DFT results

w-BN in P63mc, (11-20) surface, 6.4 Å film | HSE06@PBE | calculated smallest direct gap: 5.516 eV [lab value: BN (hexagonal layered, P63/mmc): smallest direct gap 6.36 eV (film, 300 K, photocurrent excitation spectroscopy)]
Mg2ZnO3 in P-3m1 | HSE06@PBE | calculated smallest direct gap: 5.392 eV